DFT results

GW (G0W0@PBE) predicts that HfSi2GeO8 (P-1) has a theoretical bandgap energy of 5.0 eV.
HSE06@PBE predicts that ordered W0.5Mo0.5Te2 (P-3m1) (-1.6% biaxial strain in the (0001) plane) has a theoretical bandgap energy of 1.0 eV.
DFT-PBE predicts that Cu2ScAlO4 (C2/m) (+0.5% uniaxial strain along [010]) has a theoretical bandgap energy of 2.0 eV.
In the lab, unstrained WS2 (P63/mmc) shows a band gap of 1.35 eV (indirect, bulk). DFT (LDA) predicts that tungsten(IV) sulfide (P63/mmc) (+1.5% uniaxial strain along [1-100]) has a theoretical bandgap energy of 0.8 eV.
Experiment gives GeS0.25Se0.75 (alloy, Pnma) a band gap of 1.27 eV (nanostructure, diffuse reflectance). DFT-HSE06 predicts that Ge4SSe3 (Pm) has a theoretical bandgap energy of 1.3 eV.
Experimentally, Ba2 Bi1 O6 Ta1 (R-3) has a band gap of 3.2 eV (film, 40 nm, optical absorption). TPSS predicts that Ba2 Bi1 O6 Ta1 (Pmm2) (+3% biaxial strain in the (100) plane) has a theoretical bandgap energy of 2.2 eV.
DFT-PBE predicts that Ba1 Ca1 O4 V1 (I4mm) (on the lattice of SrCaVO4) has a theoretical bandgap energy of 0.0 eV.
DFT-HSE06 predicts that Hf1 O9 Pb3 Ti2 (P4mm) has a theoretical bandgap energy of 3.0 eV.
WC gives Ga1 La1 Li2 (Fm-3m) a theoretical bandgap energy of 0.0 eV.
In the lab, AlN (P63mc) shows a band gap of 6.2 eV (wurtzite, 298 K). GW (G0W0@PBE) predicts that 2H-aluminium nitride has a theoretical bandgap energy of 5.6 eV.
HSE03 gives ordered Ge0.5Si0.5O2 (P321) a theoretical bandgap energy of 5.6 eV.
GW (G0W0@PBEsol) gives Mg4 N4 Zr1 (P-43m) (+1.5% biaxial strain in the (001) plane, other dimensions held) a theoretical bandgap energy of 3.2 eV.
In the lab, In0.5Al0.5P (zincblende random alloy, F-43m) shows a smallest direct gap of 2.6 eV (film, low-temperature optical absorption). B3LYP predicts that CuPt-ordered InAlP2 (R3m) has a theoretical bandgap energy of 2.7 eV.
Experimentally, unstrained BN (h-BN, P63/mmc) has a band gap of 6.1 eV. DFT-HSE06 predicts that boron nitride (Fmm2) (-2.4% uniaxial strain along [100]) has a theoretical bandgap energy of 4.6 eV.
HSE06@PBE gives ordered Mg0.25Cd0.75Te (P3m1) (+1% uniaxial strain along [11-20]) a theoretical bandgap energy of 1.6 eV.
As measured, W0.75Mo0.25S2 (alloy, P63/mmc) has a band gap of 2.27 eV (1 layer, 300 K, scanning tunnelling spectroscopy). DFT (LDA) gives ordered W0.75Mo0.25S2 (Pmm2) (-3.6% biaxial strain in the (010) plane, other dimensions held) a theoretical bandgap energy of 0.7 eV.
As measured, LiFeP2O7 (P21) has an optical gap of 2.58 eV (single crystal, absorption edge in optical transmission). AM05 gives LiFeP2O7 (P21) (no spin) a theoretical bandgap energy of 0.0 eV.
HSE06@PBE predicts that Bi1 La1 O3 (R3c) (-1% uniaxial strain along [0001]) has a theoretical bandgap energy of 4.4 eV.
PBEsol+D3 gives Al1 In5 N6 (P3m1) (-1.5% biaxial strain in the (0001) plane) (remark: doubtful: so small a gap may close between the k-points) a theoretical bandgap energy of 0.0 eV.
HSE06@PBE predicts that ordered Sn0.25Ge0.75Se (Pm) (+2.25% shear strain between [010] and [001]) has a theoretical bandgap energy of 1.1 eV.
Experiment gives TiO2 (phase not stated) a band gap of 3.1 eV (approximate). DFT-HSE06 gives titanium(IV) oxide (Fd-3m) a theoretical bandgap energy of 4.6 eV.
HSE06@PBE predicts that ordered Mg0.25Cd0.25Zn0.5Se (P3m1) has a theoretical bandgap energy of 1.8 eV.
DFT-HSE06 predicts that Nb1 O2 Se2 V1 (Cmmm) has a theoretical bandgap energy of 0.0 eV.
DFT-r2SCAN gives O5 Pb2 Sn2 Te1 (I422) (at 2 GPa) a theoretical bandgap energy of 0.0 eV.